Calculated properties

Cs2Ac2Se3S (Pm)
functional: r2SCAN
remark: doubtful
electron band mass: 0.54 m_e

NiZn₂ (P-3m1)
functional: r2SCAN
average volume per atom: 13 Å^3/atom

ZrNbZn₆ (P4/mmm)
functional: optB88-vdW
calculated energy gap: 0.0 eV

ordered In₀.₅Ga₀.₅As (Cm), -0.75% biaxial strain in the (001) plane
functional: r2SCAN
lattice parameter a: 15.31 angstrom
b: 4.115 angstrom
c: 7.222 angstrom
mass density: 5.485 g/cm³
average nearest-neighbour interatomic distance: 2.499 angstrom
smallest first-neighbour distance of indium: 2.588 angstrom

WPt₅ (P-62m), at 1.5 GPa
functional: r2SCAN+SOC
calculated energy gap: 0.0 eV

LiPd₂Ni₉ (P-3m1)
functional: r2SCAN+rVV10
density of electronic states g(E) within roughly 0.4 eV on either side of the Fermi level: 0.875 states/eV per atom
spin polarization around the Fermi energy: -66.96 %
maximum local spin moment: 0.781 μ_B

ordered Hg₀.₂₅Zn₀.₇₅Se₀.₅Te₀.₅ (P3m1), +3% uniaxial strain along [11-20], other dimensions held
functional: PBEsol
remark: without LO-TO splitting
highest optical phonon frequency at Γ: 209 cm-1

altaite (lead telluride), +1.2% uniaxial strain along [111]
functional: PBEsol
remark: without LO-TO splitting
highest optical phonon frequency at Γ: 45 cm-1
measured: unstrained PbTe (Fm-3m): highest zone-centre phonon = 31.69 cm⁻¹ (300 K, zone-centre TO phonon)